MgSnHfN (space group Cmcm)
functional: HSE06
remark: doubtful: it includes the strain energy of another functional's geometry
formation energy: -0.08 eV per atom

Cr<sub>2</sub>LuYO<sub>8</sub> (space group I-4m2), nonmagnetic calculation
functional: WC
DOS near E<sub>F</sub> (about ±0.4 eV): 0.767 states/eV per atom

ZnHg<sub>2</sub>Cd<sub>2</sub>Se<sub>3</sub>S<sub>2</sub> (space group Cm), +1% biaxial strain parallel to (100)
functional: PET-OMat-S (machine-learned potential)
elastic strain energy: 1.250 meV atom⁻¹
mean in-plane normal stress in the tension-positive convention: 0.726 GPa

Ga<sub>2</sub>Lu (space group P6/mmm)
functional: PET-MAD-S 1.6 (machine-learned potential)
remark: doubtful: it relaxed to a cell whose proportions differ from the given one's by over 8%
atomic volume: 19.1 A^3/atom

Au<sub>6</sub>BBi<sub>2</sub> (space group Fm-3m), with the lattice vectors of Pd<sub>6</sub>BBi<sub>2</sub>
functional: TM
DOS near E<sub>F</sub> (about ±0.2 eV): 0.331 states/eV per atom

NbC (space group P63/mmc)
functional: HSE06
computed energy gap: 0.00 eV
measured: NbC (phase not stated): band gap = 0 eV (a metal, no gap)

CuSnF6 (space group P-31c)
functional: SevenNet-l3i5 (machine-learned potential)
atomic volume: 13.6 A^3/atom
measured: CuSnF6 (R-3): volume = 13.12 Å³/atom (diffraction)

VMgF<sub>6</sub> (space group Fm-3m)
functional: MACE-MPA-0 (machine-learned potential)
atomic volume: 14.9 A^3/atom